Computed values

NaNbVCo₂As₃ (P3m1), temperature: 300 by Boltzmann equation in PET-MAD, on a structure that the potential relaxed and DFT didn't → mean lattice thermal conductivity at 300 K by the Boltzmann equation in a learned potential 6.17 W/(m K), lattice thermal conductivity in its best direction at 300 K by the Boltzmann equation in a learned potential 8.68 W/(m K), lattice thermal conductivity in its worst direction at 300 K by the Boltzmann equation in a learned potential 1.15 W/(m K), ratio of the best direction's lattice thermal conductivity to the worst's at 300 K by the Boltzmann equation in a learned potential 7.53, mean lattice thermal conductivity with one isotope of each element at 300 K by the Boltzmann equation in a learned potential 6.17 W/(m K), mean width of the phonons, as a share of their frequency, at 300 K by the Boltzmann equation in a learned potential 0.93 %
cesium nickel chromium oxide (Cs₂Ni₂Cr₃O₁₂) (P2₁3), temperature: 300 by Boltzmann equation in PET-OMat, on a structure that the potential relaxed and DFT didn't → mean lattice thermal conductivity at 300 K by the Boltzmann equation in a learned potential 1.02 W/(m K), lattice thermal conductivity in its best direction at 300 K by the Boltzmann equation in a learned potential 1.02 W/(m K), lattice thermal conductivity in its worst direction at 300 K by the Boltzmann equation in a learned potential 1.02 W/(m K), ratio of the best direction's lattice thermal conductivity to the worst's at 300 K by the Boltzmann equation in a learned potential 1.00, mean lattice thermal conductivity with one isotope of each element at 300 K by the Boltzmann equation in a learned potential 1.02 W/(m K), mean width of the phonons, as a share of their frequency, at 300 K by the Boltzmann equation in a learned potential 3.89 %
barium cadmium antimonide (BaCd₂Sb₂) (Pnma), temperature: 300 by Boltzmann equation in PET-MAD, on a structure that the potential relaxed and DFT didn't → mean lattice thermal conductivity at 300 K by the Boltzmann equation in a learned potential 0.51 W/(m K), lattice thermal conductivity in its best direction at 300 K by the Boltzmann equation in a learned potential 0.72 W/(m K), lattice thermal conductivity in its worst direction at 300 K by the Boltzmann equation in a learned potential 0.39 W/(m K), ratio of the best direction's lattice thermal conductivity to the worst's at 300 K by the Boltzmann equation in a learned potential 1.86, mean lattice thermal conductivity with one isotope of each element at 300 K by the Boltzmann equation in a learned potential 0.51 W/(m K), mean width of the phonons, as a share of their frequency, at 300 K by the Boltzmann equation in a learned potential 4.77 %
NiHfGe₂O₇ (P1), temperature: 300 by Boltzmann equation in PET-OMat, on a structure that the potential relaxed and DFT didn't → mean lattice thermal conductivity at 300 K by the Boltzmann equation in a learned potential 4.90 W/(m K), lattice thermal conductivity in its best direction at 300 K by the Boltzmann equation in a learned potential 6.18 W/(m K), lattice thermal conductivity in its worst direction at 300 K by the Boltzmann equation in a learned potential 3.44 W/(m K), ratio of the best direction's lattice thermal conductivity to the worst's at 300 K by the Boltzmann equation in a learned potential 1.80, mean lattice thermal conductivity with one isotope of each element at 300 K by the Boltzmann equation in a learned potential 4.93 W/(m K), mean width of the phonons, as a share of their frequency, at 300 K by the Boltzmann equation in a learned potential 2.32 %
ordered K₀.₅Na₀.₅TaO₂ (P-3m1), temperature: 300 by Boltzmann equation in PET-MAD, on a structure that the potential relaxed and DFT didn't → mean lattice thermal conductivity at 300 K by the Boltzmann equation in a learned potential 33.68 W/(m K), lattice thermal conductivity in its best direction at 300 K by the Boltzmann equation in a learned potential 47.36 W/(m K), lattice thermal conductivity in its worst direction at 300 K by the Boltzmann equation in a learned potential 6.33 W/(m K), ratio of the best direction's lattice thermal conductivity to the worst's at 300 K by the Boltzmann equation in a learned potential 7.48, mean lattice thermal conductivity with one isotope of each element at 300 K by the Boltzmann equation in a learned potential 34.05 W/(m K), mean width of the phonons, as a share of their frequency, at 300 K by the Boltzmann equation in a learned potential 0.74 %
aluminum tungsten oxide (AlWO₄) (C2/m), temperature: 300 by Boltzmann equation in PET-MAD, on a structure that the potential relaxed and DFT didn't → mean lattice thermal conductivity at 300 K by the Boltzmann equation in a learned potential 30.10 W/(m K), lattice thermal conductivity in its best direction at 300 K by the Boltzmann equation in a learned potential 41.34 W/(m K), lattice thermal conductivity in its worst direction at 300 K by the Boltzmann equation in a learned potential 18.56 W/(m K), ratio of the best direction's lattice thermal conductivity to the worst's at 300 K by the Boltzmann equation in a learned potential 2.23, mean lattice thermal conductivity with one isotope of each element at 300 K by the Boltzmann equation in a learned potential 30.39 W/(m K), mean width of the phonons, as a share of their frequency, at 300 K by the Boltzmann equation in a learned potential 0.89 %
lutetium disilicate (Lu₂Si₂O₇) (C2/m), temperature: 300 by Boltzmann equation in PET-MAD, on a structure that the potential relaxed and DFT didn't → mean lattice thermal conductivity at 300 K by the Boltzmann equation in a learned potential 7.68 W/(m K), lattice thermal conductivity in its best direction at 300 K by the Boltzmann equation in a learned potential 9.47 W/(m K), lattice thermal conductivity in its worst direction at 300 K by the Boltzmann equation in a learned potential 5.91 W/(m K), ratio of the best direction's lattice thermal conductivity to the worst's at 300 K by the Boltzmann equation in a learned potential 1.60, mean lattice thermal conductivity with one isotope of each element at 300 K by the Boltzmann equation in a learned potential 7.69 W/(m K), mean width of the phonons, as a share of their frequency, at 300 K by the Boltzmann equation in a learned potential 2.06 %; vs observed: thermal conductivity = 4.4 W/(m K) (295 K)
Zn₄InPS₄ (Cmc2₁), temperature: 300 by Boltzmann equation in PET-MAD, on a structure that the potential relaxed and DFT didn't → mean lattice thermal conductivity at 300 K by the Boltzmann equation in a learned potential 18.51 W/(m K), lattice thermal conductivity in its best direction at 300 K by the Boltzmann equation in a learned potential 19.93 W/(m K), lattice thermal conductivity in its worst direction at 300 K by the Boltzmann equation in a learned potential 16.60 W/(m K), ratio of the best direction's lattice thermal conductivity to the worst's at 300 K by the Boltzmann equation in a learned potential 1.20, mean lattice thermal conductivity with one isotope of each element at 300 K by the Boltzmann equation in a learned potential 19.17 W/(m K), mean width of the phonons, as a share of their frequency, at 300 K by the Boltzmann equation in a learned potential 1.80 %